Calculated properties

Q: What does revTPSS give for cristobalite-type boron phosphate in I-4?
A: The calculated least direct gap is 7.84 eV.

Task: estimate the HSE06 result for bromargyrite (silver bromide).
Answer: static dielectric constant 16
In experiments on it, the static permittivity is 12.44 (290 K).

Q: What does vdW-DF-cx give for hcp holmium?
A: The bulk modulus is 44 GPa.
As measured, it has a bulk modulus of 40.2 GPa (hcp, 300 K).

Q: What does PBEsol give for orthorhombic strontium hydride?
A: The lattice constant a is 6.245 Å and the lattice constant c is 7.192 Å.
In experiments on it, a = 6.382, b = 3.874, c = 7.322 Å (powder X-ray diffraction, on the paper's own axes).

Task: estimate the rev-vdW-DF2 result for CdSiP2 in I-42d.
Answer: formation energy -0.2 eV/atom
Experimentally, CdSiP2 (I-42d) has a formation enthalpy of -108.8 kJ/mol.

Task: estimate the revPBE result for thiospinel Rh2CuS4.
Answer: longitudinal speed of sound 5.16 km/s, transverse speed of sound 2.47 km/s and Debye temperature 318 K

Task: estimate the HSEsol result for yttrium gallium garnet (Y3Ga5O12).
Answer: lattice constant a 12.175 Å
In experiments on it, a = 12.277 Å (cubic).

Task: estimate the SCAN result for CdSb-type zinc monoantimonide.
Answer: elastic constant C33 101 GPa, elastic constant C44 21.7 GPa and elastic constant C66 36.9 GPa

Task: estimate the HSE06 result for Au3Tm in Pmmn.
Answer: volume 19 Å³/atom
Measurements on it find a volume of 18.83 Å³/atom (diffraction).

Task: estimate the HSE06+D3 result for Hg3AsS4Br in P63mc.
Answer: lattice constant a 7.432 Å and lattice constant c 9.065 Å
Measurements on it find a = 7.43, c = 9.364 Å (hexagonal).

Task: estimate the r2SCAN result for calcium metatantalate in Pnma (remark: of the electrons alone, at long wavelengths).
Answer: refractive index 2.13 and birefringence 0.182

Q: What does r²SCAN with independent particles and G0W0's gap give for beryllium aluminum silicate in P6/mcc (based on the r2SCAN crystal structure)?
A: The electronic permittivity is 2.22.

Q: What does HSEsol give for cesium tin(IV) iodide in Fm-3m?
A: The highest phonon at Γ with LO-TO splitting is 184 cm⁻¹.

Q: What does revPBE+D3 give for Sr2YTaO6 in P21/c?
A: The volume is 14 Å³/atom.
In experiments on it, the volume is 14.04 Å³/atom (293 K, diffraction).

Q: What does AM05 give for thallium gallium telluride in I4/mcm?
A: The lattice constant a is 8.438 Å and the lattice constant c is 6.804 Å.
Experiment gives TlGaTe2 (I4/mcm) a = 8.429 Å.

Task: estimate the PBEsol result for Mn2SrAs2 in P-3m1 (remark: in its own antiferromagnetic order).
Answer: magnetic moment 0.0 μB/atom